Computed values

Sc2AlIn3N6 (P1), (010)-plane biaxial strain: +1.5%
functional: DFT-PBE
E(ε) − E(0): 4.014 meV/atom
avg. in-plane stress (+ = tension): 3.063 GPa

NbSTe, isolated sheet, using the PtSTe cell parameters
functional: DFT-PBEsol
remark: doubtful
⟨d⟩ from the Nb site to its 3 NNs: 2.478 Å

GePb2C3 (P3m1)
functional: DFT-PBE
D(E) averaged from about 0.2 eV below to about 0.2 eV above E_F: 0.230 states/eV per atom

ZnSnSSe (P3m1)
functional: DFT (LDA)
remark: without LO-TO splitting
top zone-centre optical mode: 333 cm⁻¹

PbAs2Nb2O9 (I4/mmm)
functional: DFT (LDA)
computed minimum vertical band gap: 1.154 eV

Sc2Sb2S3Te3 (Cm)
functional: PET-OMat-S+D3(BJ) (machine-learned potential)
E_f: -0.92 eV per atom

SnGe3SSe3 (Pmm2), +0.75% uniaxial strain along [001]
functional: DFT-PBEsol
lattice parameter along the a axis: 3.917 Å
unit-cell edge length b: 5.636 Å
c: 8.125 Å
mass density: 5.606 g/cc
average nearest-neighbour interatomic distance: 2.666 Å
minimum first-shell coordination distance d_min of Se: 2.630 Å

tetragonal zirconium(IV) oxide, uniaxial [001] strain of +2.4%, laterally clamped
functional: rigid-ion Morse (force field)
remark: doubtful: this method may have relaxed the cell to another structure than the given one; without LO-TO splitting
top zone-centre optical mode: 708 cm⁻¹
experiment: unstrained ZrO2 (tetragonal, P42/nmc): highest zone-centre phonon = 648 cm⁻¹ (powder, Raman spectroscopy)

CuZn6O7 (R3m)
functional: DFT (LDA)
atomic volume: 11.4 A^3/atom

zinc-blende scandium(III) nitride (F-43m)
functional: DFT-PBE
computed minimum vertical band gap: 2.438 eV
experiment: ScN (rock-salt, Fm-3m): smallest direct gap = 2.1 eV

wurtzite InAs (P63mc)
functional: DFT-PBE
arithmetic mean of the Voigt and Reuss shear moduli: 24.86 GPa
VRH Young's modulus: 63.87 GPa
elastic stiffness c11: 85.44 GPa
elastic stiffness c12: 36.15 GPa
elastic stiffness c13: 25.75 GPa
elastic stiffness c33: 99.33 GPa
experiment: InAs (F-43m): shear modulus = 29.5 GPa (isotropic average of measured elastic constants), Young's modulus = 76 GPa (polycrystal)

ordered Hf0.25Zr0.5Ti0.25O2 (P2/m), (001)-plane biaxial strain: +2%
functional: DFT-PBEsol
computed VBM–CBM gap: 2.32 eV

Pb2SSe (Amm2)
functional: rev-vdW-DF2
lattice parameter along the a axis: 4.390 Å
unit-cell edge length b: 4.215 Å
c: 11.84 Å
mass density: 7.969 g/cc
average nearest-neighbour interatomic distance: 2.779 Å

LaLuCO (R3m)
functional: PW91
remark: doubtful: it includes the strain energy of another functional's geometry
E_f: -1.58 eV per atom

TiSi2O6 (C222), -1.6% uniaxial strain along [010]
functional: DFT (LDA)
E(ε) − E(0): 0.949 meV/atom
tension-positive uniaxial stress: -1.207 GPa

TiSn2S6, isolated sheet
functional: HSE03
E_vac − E_CBM: 5.71 eV

SnCSi6 (P-42m)
functional: SevenNet-l3i5 (machine-learned potential)
atomic volume: 19.0 A^3/atom

ZrGeTe4 (Cmc21), +1.5% [100]/[001] shear strain
functional: HSE06@PBE
computed minimum vertical band gap: 0.785 eV

ordered GeTe0.25S0.75Se (P3m1), using the Pt4TeS3Se4 cell parameters
functional: DFT-PBEsol
average nearest-neighbour interatomic distance: 2.548 Å
⟨d⟩ from the Ge site to its 6 NNs: 2.588 Å

ZrMoH (Amm2)
functional: revPBE
atomic volume: 13.6 A^3/atom

MgReAs2 (R3m)
functional: PET-OMAD-S (machine-learned potential)
E_f: 0.37 eV per atom

LaYO3 (lanthanum yttriate) (P3m1), uniaxial [0001] strain of +1.5%, laterally clamped
functional: DFT-PBEsol
lowest optical-branch frequency at the BZ center (negative for an imaginary mode): 115.8 cm⁻¹

HfC (hafnium(IV) carbide) (P63mc)
functional: PET-OMAD-S (machine-learned potential)
atomic volume: 14.5 A^3/atom

moschelite (dimercury diiodide), under 1 GPa pressure
functional: LDA (VWN)
computed minimum vertical band gap: 1.678 eV